Within LDA, the (100) surface plane of K2RbI3 [Immm] (10.0 Å thick layer) is found to have a calculated VBM–CBM gap of 3.26 eV.
Within HISS, the (010) surface plane of Pd5Se [C2/m] (8.7 Å thick layer) is found to have a calculated VBM–CBM gap of 0.00 eV.
Ba3SbClBr2 [P4/mmm] was studied in TM, where its calculated VBM–CBM gap equals 0.93 eV.
The (100) surface plane of Mn2YGeSi [I4mm] (7.7 Å thick layer) was studied in HSE06, where its calculated VBM–CBM gap equals 0.00 eV.
Within PBE0@PBE, InAlGa4PAs5 [Cm] is found to have a calculated VBM–CBM gap of 1.93 eV.
Zr2TaGe6 [C222] was studied in r2SCAN+rVV10, where its calculated VBM–CBM gap equals 0.00 eV.
ordered CdSn0.5Ge0.5PAs [C2] was studied in HSE06, where its calculated VBM–CBM gap equals 0.88 eV.
Within HSE06, the (110) surface plane of V2CaO6 [C2/c] (14.0 Å thick layer) is found to have a calculated VBM–CBM gap of 4.61 eV.
Within r²SCAN, the (110) surface plane of AgYLaCa [P4mm] (10.2 Å thick layer) is found to have a calculated VBM–CBM gap of 0.00 eV.
Within PBE0-1/3, Ba3P2S8 [P-3m1] is found to have a calculated VBM–CBM gap of 4.43 eV.
HgPd [P2_13] was studied in HSE12, where its calculated VBM–CBM gap equals 0.00 eV.
Experimentally, bulk Si (diamond structure, Fd-3m) has a band gap of 1.12 eV. The (311) surface plane of Si (6.6 Å thick hydrogen-passivated film) was studied in HSE06, where its calculated VBM–CBM gap equals 2.52 eV.
Within HSE12, CrW [Pm-3m] is found to have a calculated VBM–CBM gap of 0.00 eV.
Within PBEsol, a thin film exposing the (100) face of SnPd2Ti (~8 Å thick ({110} of the parent tetragonal lattice), outermost Pd replaced by Rh) is found to have a calculated VBM–CBM gap of 0.00 eV.
In2Au4Ba3 [C2/m] was studied in r²SCAN, where its calculated VBM–CBM gap equals 0.00 eV.
The (100) surface plane of InCu2Lu2 [P4/mbm] (3.6 Å thick layer) was studied in BEEF-vdW, where its calculated VBM–CBM gap equals 0.00 eV.
The (11-20) surface plane of Ca4S3 [R-3m] (9.9 Å thick layer) was studied in HSEsol, where its calculated VBM–CBM gap equals 0.00 eV.
In experiments on ZrBaO3 (perovskite, Pm-3m), the band gap is 5.0 eV (powder, optical spectroscopy). Within vdW-DF-cx, ZrBaO3 [Imma] is found to have a calculated VBM–CBM gap of 3.08 eV.
In experiments on Zn2SiO4 (R-3), the band gap is 5.4 eV (willemite). Zn2SiO4-I was studied in DD-RSH-CAM, where its calculated VBM–CBM gap equals 7.25 eV.
Within MS0, the (001) surface plane of CaLiAs [Pnma] (7.8 Å thick layer) is found to have a calculated VBM–CBM gap of 1.09 eV.
The (100) surface plane of HgK2SeTe [P2_1/m] (15.9 Å thick layer) was studied in HISS+SOC, where its calculated VBM–CBM gap equals 1.94 eV.
Within r²SCAN, the (11-20) surface plane of SnTi2N [R3m] (9.2 Å thick layer) is found to have a calculated VBM–CBM gap of 0.00 eV.
The (100) surface of Pd8Cu2In [C2/m] (6.6 Å film) was studied in PBEsol, where its calculated VBM–CBM gap equals 0.00 eV.
Within r²SCAN, AgBSe2 [I-42d] is found to have a calculated VBM–CBM gap of 2.13 eV.
GaNi2Si [P4/mmm] was studied in HSE06, where its calculated VBM–CBM gap equals 0.00 eV.
RuCu4Al2 [I4mm] was studied in HISS, where its calculated VBM–CBM gap equals 0.00 eV.
The (100) surface plane of Al4CuPt [C2/m] (20.2 Å thick layer) was studied in HSEsol, where its calculated VBM–CBM gap equals 0.00 eV.
Within r2SCANh, WLiNa2O3F3 [R3] is found to have a calculated VBM–CBM gap of 5.85 eV.
The (001) surface plane of Ga2Au8Sc [C2/m] (19.4 Å thick layer) was studied in HSE06, where its calculated VBM–CBM gap equals 0.00 eV.
The (010) surface plane of V2Sc2O7 [C2/m] (4.4 Å thick layer) was studied in r2SCAN+D3(BJ) (remark: doubtful: the cells may differ in a second way, such as a distortion that only some of them made, so their differences needn't come from the stated change), where its calculated VBM–CBM gap equals 0.17 eV.
The (11-20) surface plane of Mo2VC2 [R-3m] (7.4 Å thick layer) was studied in HSE06, where its calculated VBM–CBM gap equals 0.00 eV.
CuRh5Fe4 [P4/mmm] was studied in r2SCAN+rVV10, where its calculated VBM–CBM gap equals 0.00 eV.